First-principles data

trigonal In2AlSb3 (indium aluminum antimonide) (space group P3m1) by GW (G0W0@PBE) → calculated Eg (direct) 0.738 eV
orthorhombic intermetallic Co2Pt3PdNi2 (space group Pmm2), -2% isotropic strain within the (100) plane by PBE → magnetization M 0.83 Bohr magnetons per atom
La2ScAlO6 (space group P-6m2) by PBE → calculated Eg (direct) 3.336 eV
MoSi2-type Hf2Cu (space group I4/mmm), +1.2% uniaxial strain along [001] by PET-MAD-S 1.6 (machine-learned potential) → lowest optical phonon frequency at Γ (imaginary shown as negative) 124.3 cm^-1
orthorhombic intermetallic W2Ta (space group Fmmm) by PBE → calculated energy band gap 0.00 eV
MnFe3 (space group P-6m2) by r²SCAN → formation energy per atom 0.60 eV/atom
SrTi2ZrO6 (space group P4/mmm) by MACE-MPA-0 (machine-learned potential) (remark: without LO-TO splitting) → highest Γ-point phonon frequency 764 cm^-1
PtPd3Si4 (space group Pm), +1.2% biaxial strain in the (010) plane by AM05 → calculated energy band gap 0.00 eV
tetragonal PbSrTi2O6 (lead strontium titanium oxide) (space group P4mm), uniaxial strain ε = +1.5% along [110] by PBEsol → mean atomic volume 12.1 Å³/atom
tetragonal C5 N8 Sn1 (space group I-4) by PBE → calculated energy band gap 1.06 eV
Ba2CaZr3O9 (space group P-3m1) by SevenNet-0 (machine-learned potential) (remark: without LO-TO splitting) → highest Γ-point phonon frequency 793 cm^-1
HfTi3 (space group P4/mmm), +4.5% shear strain between [110] and [001] by PBE (remark: without LO-TO splitting) → highest Γ-point phonon frequency 220 cm^-1
NiFe (space group Pm-3m) by WC → electronic density of states near the Fermi level (within about 0.2 eV) 1.606 states/eV per atom, average vF 2.411 10⁵ m/s, spin polarization around the Fermi energy -81.14 %, highest spin magnetic moment among all atomic sites 2.739 Bohr magnetons [experimental value: NiFe (alloy, Fm-3m): ordered moment 2.6 μB (for Fe, neutron diffuse scattering)]
rhombohedral Ge1 Mg2 O6 Sn1 (space group R3), +1% isotropic strain within the (11-20) plane by PBE+D3(BJ) → mean atomic volume 10.9 Å³/atom
K3MnB2O6 (space group Pnnm) by PBE+U → formation energy per atom -2.37 eV/atom
ScAlO3 (space group R3m) by TPSS → calculated Eg (direct) 3.199 eV
orthorhombic ordered ZnSe0.6Te0.4 (space group Imm2), uniaxial strain ε = -1% along [001] by r²SCAN → distance from Zn to its farthest first-shell neighbor 2.635 angstrom, average transverse strain 0.358 %
hexagonal intermetallic Zr9Mo4Co (space group P63/mmc) by PBE → calculated gap between occupied and unoccupied bands at the sampled k-points (may overestimate the band gap, reported as 0 below 0.1 eV) 0.00 eV
orthorhombic Ag1 S1 Te1 Y1 (space group Pmm2), +2% isotropic strain within the (001) plane by PBEsol → calculated Eg (direct) 0.631 eV
tetragonal GaSb (gallium antimonide) (space group P4/mmm), at 1.5 gigapascals by PBEsol → cell parameter a 3.203 angstrom, c-axis lattice parameter 4.385 angstrom, mass per unit volume 7.070 g/cm³, nearest-neighbor distance averaged over all atoms 3.152 angstrom, minimum distance from Ga to its nearest neighbors 3.152 angstrom, distance from Ga to its farthest first-shell neighbor 3.203 angstrom [experimental value: GaSb (cubic, F-43m) at ambient pressure: density 5.61 g/cm³]
monoclinic Ge1 N4 Si2 (space group P21/m), uniaxial strain ε = +2% along [100] by HSE06@PBE → calculated Eg (direct) 5.480 eV
SrGa2 (space group P6/mmm), -3% uniaxial strain along [1-100] by r²SCAN (remark: doubtful) → elastic strain energy 10.03 meV atom⁻¹
cubic La2YAlO6 (lanthanum yttrium aluminum oxide) (space group Fm-3m) by MACE-MPA-0 (machine-learned potential) → mean atomic volume 13.2 Å³/atom
cubic Na3CuCl4 (sodium copper chloride) (space group P-43m) by PBE → formation energy per atom -1.43 eV/atom
trigonal Hf1 S2 Se2 V1 (space group P-3m1) by PBE+D3(BJ) → calculated energy band gap 0.00 eV
trigonal intermetallic CoNiIn (space group P3m1) by LDA → magnetization M 0.32 Bohr magnetons per atom
monoclinic ordered Hf0.5Ti0.5B (space group P21/m), -1% isotropic strain within the (001) plane by PBE → distance from B to its farthest first-shell neighbor 1.841 angstrom, strain perpendicular to the (001) plane 0.527 %
trigonal Li2Ag4Se3 (lithium silver selenide) (space group P-3m1) by PBE+D3(BJ) → formation energy per atom -0.27 eV/atom
tetragonal As2 In3 P1 (space group I-4m2) by r²SCAN → electron band mass 0.03 mₑ
orthorhombic intermetallic Pt3Fe (space group Cmmm), (001) in-plane biaxial strain of +4.5%, no out-of-plane cell relaxation by LDA (VWN) → electronic density of states near the Fermi level (within about 0.2 eV) 1.137 states/eV per atom, spin polarization around the Fermi energy -36.75 %, highest spin magnetic moment among all atomic sites 3.185 Bohr magnetons [experimental value: unstrained Pt3Fe (Pm-3m): ordered moment 3.3 μB (for Fe)]
24R-SiC (space group R3m) by PBEsol → formation energy per atom -0.27 eV/atom [experimental value: SiC (cubic, beta, F-43m): formation enthalpy -65.3 kJ/mol (298.15 K)]
Zn3SeTe2 (space group P3m1) by PBEsol → cell parameter a 4.197 angstrom, c-axis lattice parameter 10.26 angstrom, mass per unit volume 5.627 g/cm³, nearest-neighbor distance averaged over all atoms 2.533 angstrom